formula & symmetry & case & measured & method & atomic volume [Å³/atom] \\
\hline
Zr3Ti2Si3 & Cmcm & - & - & PET-OMat-S (machine-learned potential) & 18 \\
LaBiO2Te & P21/m & - & - & MACE-MPA-0 (machine-learned potential) & 24 \\
orthorhombic lithium gallium sulfide & Fdd2 & - & LiGaS2 (Pna21): volume = 19.90 Å³/atom (diffraction) & SOGGA & 20 \\
Y2GaAlN4 & C2/m & +0.5% uniaxial strain along [010] & - & PET-OMAD-S (machine-learned potential) & 12 \\
monoclinic IrCo$_{2}$AgAl$_{4}$ & C2/m & C2/m ordering & - & PBEsol & 13 \\
Au2HgSiSSe3 & Cm & - & - & MACE-MPA-0 (machine-learned potential) & 26 \\
cubic Rb$_{2}$MnFeC$_{6}$N$_{6}$ & Fm-3m & uniaxially strained by -1% along [111] & - & PBEsol & 15 \\
Sc4TiTe3 & Pm-3m & - & - & MACE-MPA-0 (machine-learned potential) & 25 \\
B2 VRu & Pm-3m & +2.4% uniaxial strain along [111] & unstrained VRu (Pm-3m): volume = 13.37 Å³/atom (diffraction) & HSE06 & 13 \\
åkermanite (dicalcium magnesium disilicate) & - & - & volume = 12.81 Å³/atom (diffraction) & r2SCAN & 13 \\
CsCN & Pmmn & - & - & WC & 30 \\
cubic strontium cobalt tungstate & Fm-3m & -0.8% isotropic strain within the (001) plane & unstrained Sr2CoWO6 (P21/c): volume = 12.39 Å³/atom (diffraction) & PBEsol & 12 \\